In the lab, Cu3Sn (orthorhombic Cu3Ti type, Pmmn) shows a density of 8.9 g/cm³. Calculations on the Cu-Sn compound Cu3Sn (space group I4/mmm) with DFT-r2SCAN yield a lattice constant a of 3.856 Å, a lattice constant c of 7.527 Å, a density of 9.178 g/cm³, a mean distance to the nearest neighbour of 2.694 Å and a mean distance from Sn to its 12 nearest neighbours of 2.705 Å.

Calculations on ordered Hf0.5Zr0.5N (space group P63/mmc) with DFT-r2SCAN yield a lattice constant a of 3.188 Å, a lattice constant c of 10.76 Å, a density of 10.45 g/cm³, a mean distance to the nearest neighbour of 2.248 Å and a mean distance from N to its 6 nearest neighbours of 2.281 Å.

Experiment gives CsTbS2 (R-3m) a = 4.102, c = 24.004 Å. With DFT-PBEsol, we obtain for CsTbS2 (cesium terbium sulfide) (space group R-3m) a lattice constant a of 4.061 Å, a lattice constant c of 23.76 Å, a density of 5.227 g/cm³, a mean distance to the nearest neighbour of 2.926 Å and a mean distance from Tb to its 6 nearest neighbours of 2.757 Å.

In experiments on InBr (orthorhombic, Cmcm), the density is 4.96 g/cm³ (298 K). Calculations on InBr (indium bromide) (space group Fm-3m) with DFT-PBEsol yield a lattice constant a of 6.489 Å, a density of 4.733 g/cm³, a mean distance to the nearest neighbour of 3.245 Å and a mean distance from Br to its 6 nearest neighbours of 3.245 Å.